First-principles data

We ran r2SCAN on Cr$_5$Fe (space group Cmmm) (remark: doubtful: two programs disagree under PBEsol) and found that its magnetization M is 0.34 μB/atom.
We ran r2SCAN on AcRuCoO6 (space group P-31c) and found that its magnetization M is 0.22 μB/atom.
When Ta$_2$Fe$_3$Ni (space group R$\bar{3}$m) (120-degree spin ordering) is calculated with SOGGA, the magnetization M is 0.00 μB/atom.
When LaMnGe (space group Pmmn) (spins parallel) is calculated with r2SCAN+SOC, the magnetization M is 1.06 μB/atom.
When RuF2Cl2 (space group Cmmm) (keeping the RuF2Br2 lattice) is calculated with r2SCAN+rVV10, the magnetization M is 0.40 μB/atom.
When FeIr$_6$Cu (space group P4/mmm) (uniaxial strain ε = -3.6% along [110]) is calculated with PBEsol, the magnetization M is 0.34 μB/atom.
When CsCrS$_2$O$_8$ (space group P$\bar{3}$) is calculated with HSE06, the magnetization M is 0.25 μB/atom. Measurements on it find a saturation moment per atom of 0.25 μB (powder, 1.8 K, magnetisation against field).
When Ca2FeO3Br (space group P4/nmm) is calculated with HISS (remark: not the ground state), the magnetization M is 0.71 μB/atom.
When HoSH (space group P$\bar{6}$m2) (lattice fixed to that of HoSeH) is calculated with LDA, the magnetization M is 1.32 μB/atom.
When Fe6CGe2 (space group P-62m) is calculated with PBEsol+SOC, the magnetization M is 1.30 μB/atom.
When rutile nickel fluoride is calculated with LDA, the magnetization M is 0.00 μB/atom.
When pentavanadium octasulfide (V$_5$S$_8$) (space group C2/m) ((100) biaxial strain, ε = +1.5%) is calculated with r2SCAN, the magnetization M is 0.69 μB/atom.
When VSb$_3$S$_8$ (space group R$\bar{3}$m) is calculated with vdW-DF, the magnetization M is 0.13 μB/atom.
We ran r2SCAN+D3(BJ)-ATM on ScAgCu$_2$F$_8$ (space group I$\bar{4}$) ((001) biaxial strain, ε = +2.4%) and found that its magnetization M is 0.17 μB/atom.
When Re7Fe (space group Fm-3m) (on the lattice of Mn7Fe) is calculated with WC, the magnetization M is 0.00 μB/atom.
We ran HSE06 on CsTiSe2 (space group C2/c) (-3% biaxial strain in the (100) plane) and found that its magnetization M is 0.25 μB/atom.